Computed values

La2CdSi (Fm-3m) by optB88-vdW → ΔE_f -0.45 eV per atom
As1 Ca4 Cu4 Sb3 (I4mm, No. 107) by SevenNet-l3i5 (machine-learned potential) → B_0 42 GPa
Mo1 P3 Ta1 W1 (R3, No. 146) by PBEsol+DMFT → max. long-lived d moment (PM state) 0.085 Bohr magnetons, largest instantaneous d-shell moment m_inst 1.731 Bohr magnetons, quasi-particle mass in units of the bare band mass 1.038
Au4 La1 (I4/mmm, No. 139) by PET-OMat-S (machine-learned potential) → ΔE_f -0.60 eV per atom
MgY2Al (Fm-3m) by rSCAN → electronic density of states near the Fermi level (within about 0.2 eV) 0.535 states/eV per atom, mean magnitude of the group velocity on the Fermi surface 3.947 10⁵ m/s
AgAlS2 (P63/mmc) by DFT-PBEsol → average volume per atom 19.3 Å3/atom; vs expt.: AgAlS2 (P3m1): volume 18.14 Å³/atom (diffraction)
Br1 C2 N2 Rb1 (C2/m, No. 12), on the lattice of KC2N2Br by DFT-PBEsol → calculated minimum direct band gap 5.457 eV
C4 Hf1 Nb2 Ta1 (Cmmm, No. 65) by DFT-PBEsol (remark: without LO-TO splitting) → highest phonon wavenumber at q = 0 (without LO–TO splitting) 707 cm^-1
Cd3 Se4 Te1 Zn2 (Cm, No. 8), at 6 GPa by Stillinger-Weber (force field) → lowest optical phonon frequency at Γ (imaginary shown as negative) 59.70 cm^-1
Na1 P1 Se2 (R3̄m, No. 166) by DFT-PBEsol (remark: doubtful) → orientationally averaged effective hole mass (harmonic average) 0.645 m₀
In2BAs2Sb (Imm2) by DFT-HSE06 → calculated band gap 0.72 eV
Ga1 In1 La1 Y1 (P4mm, No. 99) by DFT-r2SCAN → electronic density of states near the Fermi level (within about 0.2 eV) 0.548 states/eV per atom, mean magnitude of the group velocity on the Fermi surface 4.247 10⁵ m/s, Drude ħω_p (rms average over x, y and z) 3.660 eV, intraband plasma frequency ω_p (E ∥ ab) 3.895 eV, c-axis unscreened plasma energy 3.138 eV, orientationally averaged ρλ figure of merit 20.21 10⁻¹⁶ Ω m²
Cu2 Ga2 S1 Se3 (C2, No. 5) by DFT (LDA) → calculated minimum direct band gap 0.269 eV; vs expt.: CuGaS0.5Se1.5 (alloy, I-42d): optical gap 1.67 eV (absorption)
Ge1 Mg2 Se6 Sn1 (R3, No. 146) by SevenNet-l3i5 (machine-learned potential) → lowest optical phonon frequency at Γ (imaginary shown as negative) 55.28 cm^-1
Co4 Sc1 Zn1 (F4̄3m, No. 216) by r2SCAN+rVV10 → total magnetic moment per atom 0.97 μB per atom
Ag3 Cu1 (Pmm2, No. 25) by PET-OMAD-S (machine-learned potential) → polycrystalline shear modulus in the Voigt-Reuss-Hill approximation 36.68 GPa, Young's modulus E in the Hill approximation 100.1 GPa, ν (Hill average) 0.364, polycrystalline longitudinal elastic wave velocity v_l 4.061 km s⁻¹, shear sound speed (polycrystalline) 1.876 km s⁻¹, elastic Debye temperature θ_D 252.8 K
As2 H2 O6 Ti1 (P3̄, No. 147) by SevenNet-0+D3(BJ) (machine-learned potential) → B_0 17 GPa
thortveitite (Sc2Si2O7) (C2/m) by DFT-r2SCAN → lowest optical phonon frequency at Γ (imaginary shown as negative) 139.3 cm^-1
Mo3 Pb1 (Pm3̄n, No. 223) by N12 → average volume per atom 16.9 Å3/atom
rock-salt NbC (Fm-3m) by rSCAN → electronic density of states near the Fermi level (within about 0.2 eV) 0.351 states/eV per atom, mean magnitude of the group velocity on the Fermi surface 8.457 10⁵ m/s
Sc2Se3 (Immm) by PET-OMAD-S (machine-learned potential) (remark: without LO-TO splitting) → highest phonon wavenumber at q = 0 (without LO–TO splitting) 273 cm^-1
Ba1 Ga2 In2 (I4/mmm, No. 139) by DFT-PBEsol → B_0 48 GPa
Mo2 Rh3 Ru1 Si2 (I4mm, No. 107) by MS-PBEl → ΔE_f -0.50 eV per atom
Ag4RhNi (I422) by DFT-r2SCAN → crystallographic density D_x 9.964 g/cc, mean nearest-neighbour distance 2.600 Å, cell parameter a 6.475 Å, c lattice constant 4.715 Å, average Ag-site bond length (4 nearest neighbors) 2.722 Å
Al4 As1 In1 Sb4 (R3m, No. 160), +0.75% uniaxial strain along [11-20] by DFT-r2SCAN → average volume per atom 29.3 Å3/atom
LuSc2Ga2N5 (R-3m) by DFT-PBEsol → elastic Debye temperature θ_D 549.8 K
Ir1 Nb1 Pt1 Rh1 (Pmmm, No. 47) by MACE-MPA-0 (machine-learned potential) → B_0 309 GPa
Mo1 O6 Ti1 V2 (R3, No. 146), +2.4% biaxial strain in the (11-20) plane, other dimensions held by DFT-r2SCAN (remark: doubtful) → total magnetic moment per atom 0.20 μB per atom
zirconium germanate (I4₁/a, No. 88), +3% biaxial strain in the (001) plane by DFT-r2SCAN (remark: without LO-TO splitting) → highest phonon wavenumber at q = 0 (without LO–TO splitting) 748 cm^-1; vs expt.: unstrained ZrGeO4 (I41/a): highest zone-centre phonon 802 cm⁻¹ (powder, Raman spectroscopy)
Al1 Na1 Se2 (P3̄m1, No. 164) by PBEsol+SOC (remark: doubtful) → orientationally averaged effective hole mass (harmonic average) 0.481 m₀
hexagonal chromium disilicide, -2.4% uniaxial strain along [0001] by DFT-PBEsol (remark: without LO-TO splitting) → highest phonon wavenumber at q = 0 (without LO–TO splitting) 504 cm^-1; vs expt.: CrSi2 (P6222): highest zone-centre phonon 456 cm⁻¹ (the highest Raman-active mode, at 295 K, by Raman spectroscopy, on a single crystal)
Ge1 Mg4 O8 Si1 (F4̄3m, No. 216) by DFT-PBEsol → polycrystalline longitudinal elastic wave velocity v_l 8.949 km s⁻¹, shear sound speed (polycrystalline) 5.213 km s⁻¹, elastic Debye temperature θ_D 805.6 K